Simulation summary

Crystal  Space group  Case  experiment  Method  Remark  Result
K2MnGeF6  R-3  spins 120° spiral  -  LDA  -  total magnetic moment per atom 0.0 μ_B/atom
rhombohedral O12 Sc6 Te1  R3̄  -  -  r²SCAN  -  enthalpy of formation -3.4 eV/atom
tetragonal Si3 Ti2 Zr1  I4/mmm  -  -  r²SCAN  -  enthalpy of formation -0.4 eV/atom
orthorhombic Ga2 Hf1 O5  Cmcm  -  -  HSE06+BSE  -  reflectance (589 nm) 10.62 %; index of refraction at 589 nm 1.967
NbMo3S7Se  P3m1  -  -  GFN1-xTB (tight binding)  doubtful: it relaxed to a cell whose proportions differ from the given one's by over 8%  electronic density of states near the Fermi level (within about 0.4 eV) 0.260 states/eV per atom
ZrAl3-type MnPd₃  -  -3% isotropic strain within the (001) plane  unstrained MnPd3 (I4/mmm): ordered moment 4 μB (powder, for Mn, neutron diffraction)  r²SCAN  -  electronic density of states near the Fermi level (within about 0.2 eV) 0.658 states/eV per atom; spin polarisation near the Fermi level -23.21 %; max. atomic spin moment ms 4.170 μB; E_strained − E_unstrained 13.31 meV atom⁻¹; average in-plane normal stress (+ tensile, − compressive) -5.515 GPa
MoPdSi  Pnma  -  -  HSE03  -  electronic density of states near the Fermi level (within about 0.4 eV) 0.513 states/eV per atom
cubic B1 La1 Pd3  Pm3̄m  -  volume 15.13 Å³/atom (diffraction)  PBEsol  -  V/N 16 Å³/atom
Hf4 Se3 Te5  -  2D sheet, under an in-plane biaxial strain of -0.75%  -  r²SCAN  -  average nearest-neighbor distance 2.751 Å; thickness between the outermost atoms 3.670 Å; shortest center-to-vertex distance in the Se coordination polyhedron 2.656 Å; longest Se bond length in the first coordination shell 2.668 Å
monoclinic Cs1 K1 Li1 Sb1  P2₁/m  -  -  PBEsol  -  polycrystalline shear wave velocity 1.474 km s⁻¹; Debye characteristic temperature from elastic data 146.0 K
Al3B4N6As  R3m  -0.8% biaxial strain in the (0001) plane  -  PBEsol  -  reflectance (589 nm) 11.82 %; index of refraction at 589 nm 1.997; imaginary part of the refractive index at 589 nm 0.277; index of refraction at 193 nm 2.752; imaginary part of the refractive index at 193 nm 1.173
rhombohedral S3 Se3 Ti1 Zr2  R3  ε_[112̄0] = +0.5%, uniaxial  -  rev-vdW-DF2  -  V/N 23 Å³/atom
tetragonal La1 Se4 V1  I4₁/a  -  -  PBEsol  -  V/N 26 Å³/atom
rhombohedral Mo1 S2  R3̄m  -  -  LDA  -  calculated electronic band gap 0.0 eV
Pb2GeBr6  R-3m  -  -  DD-RSH-CAM  -  calculated electronic band gap 3.5 eV
orthorhombic Al4 As3 Sb1  Amm2  -  -  GFN1-xTB (tight binding)  -  lowest ω_opt(Γ) (< 0 if imaginary) -37.93 cm⁻¹